[PBE+D3(BJ)] ReNbS4 [P-6m2]: formation energy = -0.82 eV per atom
[GGA-PBEsol] L11 PtCo, spins alternating (11-20) planes: magnetic moment = 0.00 μB per atom; vs expt.: PtCo (CuAu type, P4/mmm): saturation moment per atom 1 μB (0 K, ordered state)
[GGA-PBE] AlGaCu2Te4 [I-4], +1.2% uniaxial strain along [100]: lattice constant c = 12.09 Å, density = 5.381 g/cm³, mean distance to the nearest neighbour = 2.621 Å, shortest distance from Cu to its first shell of neighbours = 2.602 Å, longest distance from Cu to its first shell of neighbours = 2.604 Å, mean transverse strain = -0.418 %
[revPBE] Ni9Fe2Mn [P4/mmm], +3% biaxial strain in the (110) plane: magnetic moment = 1.22 μB per atom
[GGA-PBEsol] bixbyite yttrium(III) oxide, -1.2% biaxial strain in the (001) plane (remark: doubtful): hole mass (harmonic mean over directions) = 3.939 m_e
[DFT-LDA] Ca2SrF6 [I4/mmm], +1% biaxial strain in the (001) plane: electron effective mass = 0.56 electron masses
[HSE06@PBE] lead metastannate [Pm-3m], at 10 GPa: calculated smallest direct gap = 4.128 eV; vs expt.: PbSnO3 (Fd-3m) at ambient pressure: band gap 2.8 eV (powder, UV-vis diffuse reflectance)
[GGA-PBE] NbAlN2 [P-3m1], -2.4% biaxial strain in the (0001) plane: volume = 9.4 Å³ per atom
[HSEsol] cubic perovskite cesium lead tribromide, at 2 GPa: calculated band gap = 1.88 eV
[GGA-PBEsol] SiGe [I-4m2]: hole mass (harmonic mean over directions) = 0.144 m_e
[SevenNet-l3i5+D3(BJ) (machine-learned potential)] WSeTe [P-6m2]: shear modulus (Hill average) = 18.88 GPa, Young's modulus (Hill average) = 50.15 GPa, elastic constant C11 = 126.5 GPa, elastic constant C12 = 66.51 GPa, elastic constant C13 = 18.10 GPa, elastic constant C33 = 50.33 GPa
[HSE06@PBE] Mo2SeTe3 [P3m1], P3m1 order with 20% unlike pairs: calculated band gap = 0.99 eV
[MACE-MPA-0 (machine-learned potential)] KRbSe3 [Cmc2_1] (remark: without LO-TO splitting): highest zone-center phonon = 227 cm⁻¹
[GGA-PBEsol] Co2FeMn [P2/m], +1.2% biaxial strain in the (010) plane: calculated band gap = 0.00 eV
[vdW-DF-cx] RuLaBa2O6 [P-1]: magnetic moment = 0.30 μB per atom
[PET-OMat-S (machine-learned potential)] Cd3Mg2S4Se [Imm2]: bulk modulus = 69 GPa
[GGA-PBE] PdCo6Ti3Li3 [P6_3/mmc]: magnetic moment = 0.41 μB per atom
[GGA-PBE] WTaTi [Imma], -3.6% uniaxial strain along [001], other dimensions held: density of states within about 0.2 eV of the Fermi level = 0.886 states/eV per atom
[DFT-LDA] Al5InN5P [P3m1], on the lattice of GaAl5N5P (remark: doubtful): density of states within about 0.4 eV of the Fermi level = 0.229 states/eV per atom
[GGA-PBEsol] NbTiPb2O6 [P4/mmm] (remark: without LO-TO splitting): highest zone-center phonon = 631 cm⁻¹
[GGA-PBEsol] Ni4Sb3S5 [R3], on the lattice of Ni4As3S5: density of states within about 0.4 eV of the Fermi level = 0.477 states/eV per atom
[PET-OMat-S (machine-learned potential)] rubidium hexafluoroplatinate(IV) [P-3m1], +1.5% shear strain between [11-20] and [1-100]: energy relative to the unstrained cell = 0.144 meV/atom, shear stress = 0.176 GPa
[vdW-DF-cx] SnMoSe4 [P-6m2]: volume = 22.7 Å³ per atom
[MACE-MPA-0 (machine-learned potential)] Bi2LaO4Cl [P4/mmm]: elastic constant C11 = 148.4 GPa, elastic constant C12 = 74.05 GPa, elastic constant C13 = 28.20 GPa, elastic constant C33 = 67.38 GPa, elastic constant C44 = -0.73 GPa